[DFT (r2SCAN)] HfZr2SiC4 [No. 156], +1.5% equibiaxial strain in (11-20) (remark: without LO-TO splitting): highest Γ-point phonon frequency = 746 cm-1
[DFT (PBEsol)] ZnS [No. 186], at p = 10 GPa (remark: without LO-TO splitting): highest Γ-point phonon frequency = 387 cm-1; vs measured: ZnS (F-43m) at ambient pressure: highest zone-centre phonon = 277 cm⁻¹ (Raman scattering at room temperature)
[r²SCAN+D3(BJ)] Sr2CN2F2 [No. 164]: static dielectric constant κ = 6.6
[EAM (force field)] TiCoNiAl [No. 47] (remark: without LO-TO splitting): highest Γ-point phonon frequency = 316 cm-1
[DFT (PBEsol)] CsRbSe [No. 216] (remark: without LO-TO splitting): highest Γ-point phonon frequency = 95 cm-1
[DFT-LDA] trigonal Se [No. 152], -2% equibiaxial strain in (0001) (remark: doubtful: it relaxed to a cell whose proportions differ from the given one's by over 8%): ΔE vs. the undeformed cell = 3.557 meV per atom, average in-plane stress (tensile positive) = -1.060 GPa
[DFT (PBEsol)] Mg2LuNbO6 [No. 146]: lowest Γ-point phonon frequency excluding acoustic modes (imaginary reported as negative) = 152.1 cm-1, orientationally averaged electronic relative permittivity ε_r,∞ = 4.466, static refractive index n(0) averaged over directions = 2.113, Δn (n_e − n_o) = -0.037
[DFT (r2SCAN)] Ru5Ni [No. 187]: lowest Γ-point phonon frequency excluding acoustic modes (imaginary reported as negative) = 81.60 cm-1
[DFT (r2SCAN)] ordered Ga0.8Al0.2P0.6As0.4 [No. 160]: E_f = -0.53 eV atom⁻¹
[DFT (r2SCAN)] D022 NbPd3, under +5.4% shear between [110] and [001]: mean NN distance = 2.744 Å, shortest Pd–neighbor distance in the first coordination shell = 2.742 Å, longest Pd bond length in the first coordination shell = 2.855 Å
[PET-OMat-S (machine-learned potential)] ZnPbBi2 [No. 122] (remark: without LO-TO splitting): highest Γ-point phonon frequency = 156 cm-1
[optB88-vdW] ordered Sr0.25Ca0.75RuP [No. 107] (remark: doubtful: the cell and its end members may not have kept one structure): SrRuP–CaRuP mixing energy (P4/nmm endmembers as reference) = 16.25 meV per atom